With r²SCAN+rVV10, we obtain for TaSe2 (R-3m, No. 166) a DOS within ~0.2 eV of E_F of 0.490 states/eV per atom and a ⟨v_F⟩ of 5.512 10⁵ m/s. With rSCAN, we obtain for Ti3Mo3Ge5 (Cm, No. 8) a DOS within ~0.4 eV of E_F of 0.749 states/eV per atom. With PET-OMat-S+D3(BJ) (machine-learned potential), we obtain for Sc7InN8 (P2/m, No. 10) a formation enthalpy of -1.8 eV atom⁻¹. With r2SCAN, we obtain for KBiO2 (R-3m, No. 166) (at 5 GPa) (remark: doubtful) an orientationally averaged effective hole mass (harmonic average) of 2.017 m0. With PBE+D3, we obtain for chalcopyrite LiInSe2 (I-42d, No. 122) an atomic volume of 26 Å³/atom. Calculations on NaCa2Ta3O10 (P4/mmm) with PBE yield a calculated energy gap of 2.3 eV. Calculations on Sr2ZrPbO6 (P4mm, No. 99) with SevenNet-0 (machine-learned potential) (remark: without LO-TO splitting) yield a top zone-centre optical mode of 702 cm^-1. Calculations on PbMgS2 (R3m) (at 8 GPa) with HSE06@PBE yield a calculated lowest direct bandgap of 2.054 eV. With LDA, we obtain for MoReS2Se2 (P-6m2, No. 187) (-0.8% biaxial strain in the (0001) plane) a DOS within ~0.2 eV of E_F of 0.341 states/eV per atom. With PET-OMAD-S+D3(BJ) (machine-learned potential), we obtain for CuPt-ordered InGaSb2 (R3m, No. 160) an atomic volume of 30 Å³/atom. With PBE+U, we obtain for SrCaZr2O6 (Cmmm, No. 65) an atomic volume of 14 Å³/atom. With r2SCAN, we obtain for Nb4W3Mo (Pm, No. 6) an a of 2.798 angstrom, a length of lattice vector b of 9.090 angstrom, a c-axis lattice parameter of 5.349 angstrom, a density ρ of 12.63 g/cm3, an average nearest-neighbor distance ⟨d_NN⟩ of 2.763 angstrom and a conventional-cell β of 100.1 °. With LDA, we obtain for Sn4S3Se (Imm2, No. 44) (on the lattice of Pb4S3Se) a calculated energy gap of 0.6 eV. Experimentally, SnS0.75Se0.25 (alloy, orthorhombic, Pnma) has a smallest direct gap of 1.2 eV (film, UV-Vis transmission). With vdW-DF2, we obtain for Ba3Zr2SnO9 (P4/mmm, No. 123) an electron band mass of 0.40 m0. Calculations on YIn2N3 (P-3m1, No. 164) (on the lattice of YSc2N3) with HSEsol yield a calculated lowest direct bandgap of 2.206 eV. With HSE06@PBE, we obtain for WMoO6 (P4/n, No. 85) (-2.25% uniaxial strain along [100], other dimensions held) a calculated energy gap of 2.5 eV. Calculations on CdZnSn2Sb4 (I-4, No. 82) with PBE yield a formation enthalpy of 0.0 eV atom⁻¹. Calculations on O3-NaCrO2 (-3% uniaxial strain along [1-100]) with MACE-MPA-0+D3(BJ) (machine-learned potential) (remark: not the ground state; without LO-TO splitting) yield a top zone-centre optical mode of 532 cm^-1. Calculations on GeSi5 (C2/m, No. 12) (+2.4% biaxial strain in the (100) plane) with Tersoff (force field) yield a strain-induced change in total energy of 12.55 meV/atom and a half-trace of the in-plane stress tensor (compression negative) of 3.980 GPa. With PBEsol, we obtain for Heusler AuAgZn2 (+2.4% biaxial strain in the (001) plane) a density ρ of 11.83 g/cm3, an average nearest-neighbor distance ⟨d_NN⟩ of 2.711 angstrom, a shortest Au–X distance (X in the first shell) of 2.711 angstrom, a longest Au bond length in the first coordination shell of 2.711 angstrom and a relative change in the (001) interplanar spacing of -3.990 %. With SevenNet-0 (machine-learned potential), we obtain for Sr2SnRuO6 (I4/m) an atomic volume of 13 Å³/atom. Calculations on AlGa2SbAs2 (P3m1, No. 156) (+3% biaxial strain in the (10-10) plane) with HSE06 (remark: doubtful: the step to a band edge, which was taken from another method's bands, may not hold here) yield a calculated energy gap of 0.0 eV. With PBEsol, we obtain for TaSiGe2 (R3m, No. 160) a DOS within ~0.2 eV of E_F of 0.655 states/eV per atom and a ⟨v_F⟩ of 2.914 10⁵ m/s. Calculations on Zn2AsBr (P3m1, No. 156) with LDA yield a bulk modulus B_0 of 42 GPa. With r2SCAN, we obtain for KSnI3 (Pm-3m, No. 221) (on the lattice of KGeI3) an average nearest-neighbor distance ⟨d_NN⟩ of 3.200 angstrom and an average distance from the Sn site to its 6 nearest neighbors of 2.955 angstrom. Calculations on Cd2MnO4 (Fmmm, No. 69) (at 5 GPa) with revPBE yield a maximum spin magnetic moment on a single atom of 2.202 μB. With PBE, we obtain for Ba2Sb2O5 (P21/c) (+2% biaxial strain in the (001) plane) (remark: doubtful) an orientationally averaged effective hole mass (harmonic average) of 1.495 m0. Calculations on Pt3Pd5Ge8 (Pm, No. 6) (-0.5% biaxial strain in the (100) plane) with PBE yield a DOS within ~0.4 eV of E_F of 0.302 states/eV per atom, a strain-induced change in total energy of 0.509 meV/atom and a half-trace of the in-plane stress tensor (compression negative) of -0.798 GPa. With LDA, we obtain for CdHgSe2 (P-4m2, No. 115) (-4.5% biaxial strain in the (001) plane, other dimensions held) a lowest q = 0 optical phonon frequency ν_opt (minus sign if imaginary) of -30.71 cm^-1. With r2SCAN, we obtain for LuYSi2O7 (C2/c, No. 15) a density ρ of 5.085 g/cm3, an average nearest-neighbor distance ⟨d_NN⟩ of 1.737 angstrom, an a of 10.47 angstrom, a length of lattice vector b of 8.922 angstrom, a c-axis lattice parameter of 6.827 angstrom and a conventional-cell β of 117.7 °. With HSEsol, we obtain for Cd4ZnSe5 (I-4m2, No. 119) (+1.6% uniaxial strain along [001], other dimensions held) a calculated lowest direct bandgap of 1.407 eV. With MACE-MPA-0 (machine-learned potential), we obtain for Sr2InTaO6 (P4/mmm) a lowest q = 0 optical phonon frequency ν_opt (minus sign if imaginary) of -114.9 cm^-1.